DFT results

VRu2Si (Fm-3m), at 10 GPa / r2SCAN-L (remark: not the ground state) / volume 12.6 Å³/atom
Al2CO (P-4m2) / DFT-PBEsol / hole mass (harmonic mean over directions) 0.693 m_e / shear modulus (Hill average) 92.03 GPa / Young's modulus (Hill average) 230.7 GPa / elastic constant C11 326.3 GPa / elastic constant C12 79.60 GPa
manganese monogermanide (P213, no. 198) / DFT-PBEsol / density of states within about 0.2 eV of the Fermi level 0.690 states/eV per atom / spin polarisation near the Fermi level 9.91 % / largest spin moment on one atom 1.969 μB; vs experiment: ordered moment = 1.81 μB (for Mn, in a model of a helix of constant moment, at 1.8 K, by neutron diffraction, on a powder)
K3AgCl4 (Cmmm), on the lattice of K3NaCl4 / GW (G₀W₀@HSE06) / calculated smallest direct gap 6.088 eV
PbS (P21/m), at 1.5 GPa / DFT-PBEsol (remark: doubtful) / static dielectric constant 34.0; vs experiment: PbS (Fm-3m) at ambient pressure: static permittivity = 172 (300 K, low frequency)
ordered Sn0.2Ge0.8 (R3m, no. 160) / GFN1-xTB (tight binding) (remark: without LO-TO splitting) / highest zone-center phonon frequency 247 cm-1
BeS (P-3m1) / rVV10 (remark: without LO-TO splitting) / highest zone-center phonon frequency 576 cm-1
Cr3 Hf2 Mn1 (R-3m, no. 166), +3.6% uniaxial strain along [11-20] / r2SCAN+rVV10 / density of states within about 0.2 eV of the Fermi level 0.591 states/eV per atom / energy relative to the unstrained cell 12.05 meV/atom / uniaxial stress, positive in tension 7.512 GPa
Al5 Cu1 Y3 (P-62m, no. 189) / DFT-PBEsol / elastic constant C33 134.5 GPa / elastic constant C44 86.22 GPa / Poisson's ratio (Hill average) 0.222 / longitudinal speed of sound in a polycrystal 6.074 km/s / transverse speed of sound in a polycrystal 3.631 km/s / elastic Debye temperature 442.1 K
Cu1 Hf2 W1 (P4/mmm, no. 123), on the lattice of Ti2WCu / DFT-PBEsol / calculated band gap 0.00 eV
B1 Nb1 O4 (F-43m, no. 216) / DFT-r2SCAN / lowest optical phonon at the zone centre (negative if imaginary) -30.41 cm⁻¹ / mean electronic relative permittivity 2.697 / long-wavelength refractive index (mean over directions) 1.642 / birefringence (extraordinary less ordinary index) 0.000
As2 Hg1 Li2 Mg1 (P-4m2, no. 115) / PET-OMAD-S (machine-learned potential) / lowest optical phonon at the zone centre (negative if imaginary) 58.53 cm⁻¹
LaLuCu2O2Se2 (P4mm) / PBEsol+U / calculated band gap 1.55 eV
InGaSe3 (Cc) / PET-OMat-S (machine-learned potential) / shear modulus (Hill average) 14.59 GPa / Young's modulus (Hill average) 35.66 GPa / highest zone-centre vibration of the computed cell 263.4 cm⁻¹ / Poisson's ratio (Hill average) 0.222 / longitudinal speed of sound in a polycrystal 2.903 km/s / transverse speed of sound in a polycrystal 1.735 km/s
Mg1 S4 Te1 Zn4 (R3m, no. 160), on the lattice of CdZn4S4Te / AM05 / calculated band gap 0.41 eV
Fe1 La2 Ni1 O6 (R-3, no. 148) / PET-OMat-S (machine-learned potential) / bulk modulus 147 GPa
Hf1 Li2 Se5 Sr2 (C2/m, no. 12), -0.5% biaxial strain in the (001) plane / DFT-PBEsol / volume 23.5 Å³/atom
α-Ti (P63/mmc) / PET-OMat-S (machine-learned potential) / volume 17.3 Å³/atom; vs experiment: volume = 17.66 Å³/atom (diffraction)
Ag2 As3 Cu1 Sr3 (R32, no. 155) / r2SCAN+rVV10 / density of states within about 0.2 eV of the Fermi level 0.138 states/eV per atom
S2 Se4 Ti3 (P3m1, no. 156) / rVV10 (remark: without LO-TO splitting) / highest zone-center phonon frequency 339 cm-1
ordered Zr0.25Ti0.75Si (Cm, no. 8), +2% uniaxial strain along [100] / DFT-PBEsol / lowest optical phonon at the zone centre (negative if imaginary) 160.8 cm⁻¹
titanium monosulfide (P-6m2, no. 187) / SCAN / density of states within about 0.4 eV of the Fermi level 0.268 states/eV per atom
Ga1 Hf2 N1 (P63/mmc, no. 194) / MACE-MPA-0 (machine-learned potential) (remark: without LO-TO splitting) / highest zone-center phonon frequency 329 cm-1
Hf2ZrInC (P4/mmm) / DFT-r2SCAN / resistivity times mean free path, ρλ (along c) 16.45 10⁻¹⁶ Ω m²